First-principles data

1. MoAu₃Ni (space group C2/c, no. 15): EAM (force field) bulk modulus K 152 GPa
2. Cu₂GeTe₃ (space group Imm2, no. 44), uniaxial strain ∥ [001]: -0.5%: hybrid DFT (HSE06) theoretical band gap 0.00 eV
3. Fe₆SiC₂F₆ (space group P-31m, no. 162): r2SCAN+rVV10 ΔEf -0.92 eV atom⁻¹
4. In₂MoO₆ (space group I-42m, no. 121): DFT-LDA ΔEf -2.02 eV atom⁻¹
5. ordered PtSe₀.₅S₀.₅ (space group P4/mmm, no. 123): AM05 ΔEf 0.11 eV atom⁻¹
6. TiAu₂Al (space group P4/mmm, no. 123): hybrid DFT (HSE06) volume per atom 16.5 Å³/atom
7. TaV₅C₄ (space group P4/m, no. 83): hybrid DFT (HSE06) electronic DOS in a window of about ±0.2 eV centered on the Fermi energy 0.352 states/eV per atom
8. Al₂Cu₃ (space group R-3m, no. 166): DFT (r2SCAN) electronic DOS in a window of about ±0.2 eV centered on the Fermi energy 0.231 states/eV per atom
9. Rh₃PtAl₄ (space group Pmmm, no. 47): DFT (PBEsol) electronic DOS in a window of about ±0.2 eV centered on the Fermi energy 0.257 states/eV per atom, GH 99.37 GPa, modulus of elasticity (Hill average) 257.4 GPa, Poisson's ratio νH in the Hill approximation 0.295, polycrystalline longitudinal sound velocity 6.019 km s⁻¹, transverse sound velocity vt of the polycrystalline aggregate 3.244 km s⁻¹
10. Li₃VO₄ (space group P2/c, no. 13): DFT (PBEsol) electron effective mass 3.26 mₑ
11. TaRu (space group P4/mmm), -0.75% uniaxial strain along [001]: DFT (r2SCAN) lattice constant a 3.057 Å, c-axis lattice parameter 3.371 Å, ρ 14.87 g/cc, average nearest-neighbour interatomic distance 2.741 Å, minimum first-shell distance around Ta 2.741 Å, largest Ta–ligand distance in the first coordination shell 3.371 Å [observed: unstrained TaRu (L1_0, P4/mmm): density 14.83 g/cm³; unstrained TaRu (P4/mmm): a = 3.053, c = 3.389 Å (diffraction)]
12. ordered CdS₀.₂₅Te₀.₇₅ (space group P-43m, no. 215), cell parameters taken from Hg₄STe₃: TASK theoretical direct band gap 1.790 eV